{"formula": "Mn1 Sn1 Sr1", "sg": "P4/nmm", "case": "external pressure of 2 GPa", "xc": "DFT-r2SCAN", "atomic volume [Å3/atom]": 26.9, "measured": "Mn1 Sn1 Sr1 (P4/nmm) at ambient pressure: volume 27.89 Å³/atom (diffraction)"}
{"formula": "Al3 Mo1 Ru2", "sg": "P4/mmm", "xc": "DFT-PBEsol", "atomic volume [Å3/atom]": 13.8}
{"formula": "Br2 H6 S1 Se1", "sg": "R3m", "xc": "r2SCAN+D3(BJ)", "remark": "doubtful: it relaxed to a cell whose proportions differ from the given one's by over 8%", "atomic volume [Å3/atom]": 15.5}
{"formula": "C₁₄H₁₄N₄O₆", "sg": "P-1", "case": "external pressure of 6 GPa", "xc": "rVV10", "atomic volume [Å3/atom]": 7.4, "measured": "C14H14N4O6 (P-1) at ambient pressure: volume 9.09 Å³/atom (100 K, diffraction)"}
{"formula": "Au1 In1 Sb4 Sn4", "sg": "P2", "case": "-0.5% uniaxial strain parallel to [001]", "xc": "PET-OMat-S (machine-learned potential)", "atomic volume [Å3/atom]": 28.0}
{"formula": "C1 Co2 Mg1 Rh1", "sg": "P4/mmm", "case": "ε_biax = +0.75% in the (001) plane", "xc": "DFT-PBEsol", "atomic volume [Å3/atom]": 11.4}
{"formula": "rock-salt burnt lime", "xc": "DFT (LDA)", "atomic volume [Å3/atom]": 13.1, "measured": "volume 13.95 Å³/atom (298 K, diffraction)"}
{"formula": "B1 indium monophosphide", "xc": "DFT (LDA)", "atomic volume [Å3/atom]": 20.2, "measured": "InP (F-43m): volume 25.41 Å³/atom (diffraction)"}
{"formula": "In2 La2 O1 Y2", "sg": "I4/mmm", "xc": "DFT-r2SCAN", "atomic volume [Å3/atom]": 27.5}
{"formula": "Ag2CdZn3Ga2S8", "sg": "P1", "case": "at 8 GPa", "xc": "DFT-r2SCAN", "atomic volume [Å3/atom]": 19.4}
{"formula": "C6 Si3 Ta2 Ti1", "sg": "P3m1", "xc": "DFT-HSE06", "atomic volume [Å3/atom]": 12.0}
{"formula": "Sn2CdBi2", "sg": "I4/mmm", "xc": "DFT-HSE06", "atomic volume [Å3/atom]": 30.1}
{"formula": "Co1 H6 Rb3", "sg": "Fm-3m", "xc": "SevenNet-l3i5 (machine-learned potential)", "atomic volume [Å3/atom]": 16.4}
{"formula": "Pt2ZnAl2", "sg": "P-3m1", "case": "at 8 GPa", "xc": "PET-MAD-S 1.6 (machine-learned potential)", "atomic volume [Å3/atom]": 15.2}
{"formula": "Hg2 Se3 Te2 Zn3", "sg": "Cm", "xc": "MACE-MPA-0 (machine-learned potential)", "atomic volume [Å3/atom]": 28.7}
{"formula": "Nb2 P3", "sg": "Cmcm", "xc": "DFT-r2SCAN", "atomic volume [Å3/atom]": 16.1}
{"formula": "Ca1 P1 Pd2 Si1", "sg": "I4mm", "case": "-0.5% uniaxial strain parallel to [100]", "xc": "DFT-PBEsol", "atomic volume [Å3/atom]": 16.5}
{"formula": "Ga7AlAs2Sb6", "sg": "Pm", "case": "+1.6% biaxial strain in the (001) plane", "xc": "DFT (LDA)", "atomic volume [Å3/atom]": 26.9}
{"formula": "Pd7In", "sg": "I4/mmm", "case": "-1.5% uniaxial strain along [001]", "xc": "DFT-PBEsol", "atomic volume [Å3/atom]": 15.0}
{"formula": "Te4 Ti5", "sg": "I4/m", "xc": "DFT-PBEsol", "atomic volume [Å3/atom]": 20.7, "measured": "volume 21.65 Å³/atom (diffraction)"}
{"formula": "Co1 Ir1 O8 Sb2", "sg": "P-1", "case": "ε_biax = -0.75% in the (010) plane", "xc": "DFT-PBEsol", "atomic volume [Å3/atom]": 11.1}
{"formula": "Al1 As1 In5 P7", "sg": "R3m", "case": "ε_biax = -1% in the (0001) plane", "xc": "DFT-r2SCAN", "atomic volume [Å3/atom]": 24.1}
{"formula": "Co1 Fe1 Ga1 Zr1", "sg": "F-43m", "xc": "SCAN", "atomic volume [Å3/atom]": 13.4}
{"formula": "Mg2Zn3S2Se3", "sg": "Imm2", "xc": "DFT-r2SCAN", "atomic volume [Å3/atom]": 22.7}